DFT-PBEsol gives Zr5NbFe3Zn3 (space group Cmm2) a calculated band-gap energy of 0.00 eV. DFT-PBEsol predicts that the (11$\bar{2}$0) surface of Mn$_{2}$YSi (space group R3m) (7.7 Å film) (remark: doubtful) has a calculated band-gap energy of 0.00 eV. HISS predicts that the (100) surface of CdBeSe$_{2}$ (space group Pmn2$_{1}$) (11.7 Å film) has a calculated band-gap energy of 3.37 eV. DFT-HSE06 gives Gd2S3-type Sc2O3 (space group Pnma) a calculated band-gap energy of 4.04 eV. Experimentally, Sc2O3 (bixbyite, Ia-3) has a band gap of 6.3 eV. DFT-PBEsol gives ZnCd$_{2}$S$_{2}$Te (space group P3m1) a calculated band-gap energy of 0.00 eV. DFT-HSE06 predicts that the (100) surface of Zn$_{3}$BeS$_{4}$ (space group I$\bar{4}$2m) (5.2 Å film) has a calculated band-gap energy of 1.81 eV. DFT-HSE06 gives the (001) surface of La$_{2}$AsSe (space group I4$_{1}$/amd) (9.1 Å film) a calculated band-gap energy of 0.00 eV. DFT-r2SCAN predicts that the (001) surface of In$_{2}$AuCa (space group Cmcm) (11.3 Å film) has a calculated band-gap energy of 0.00 eV. Measurements on bulk In2AuCa (Cmcm) find a band gap of 0 eV (metallic, no gap). HISS gives the (001) surface of Zr$_{6}$N$_{2}$O (space group Pnnm) (9.7 Å film) a calculated band-gap energy of 0.00 eV. HSE03 predicts that the (100) surface of PtCaBa (space group P4/nmm) (9.4 Å film) has a calculated band-gap energy of 0.00 eV. WC predicts that D019 Ir$_{3}$W (space group P6$_{3}$/mmc) has a calculated band-gap energy of 0.00 eV. HSEsol predicts that Cs$_{4}$H$_{3}$Br (space group Pmmm) has a calculated band-gap energy of 3.37 eV. DFT-r2SCAN predicts that ordered In$_{0.5}$Al$_{0.5}$Se (space group P$\bar{1}$) has a calculated band-gap energy of 0.71 eV. DFT-HSE06 predicts that the (001) surface of Ti4In2C (space group I41/amd) (12.7 Å film) has a calculated band-gap energy of 0.00 eV. HISS predicts that the (10-11) surface of Sc2Te3 (space group R-3c) (8.9 Å film) has a calculated band-gap energy of 1.93 eV. HSE12 gives the (110) surface of AuPt$_{2}$Hf (space group P4/mmm) (12.2 Å film) a calculated band-gap energy of 0.00 eV.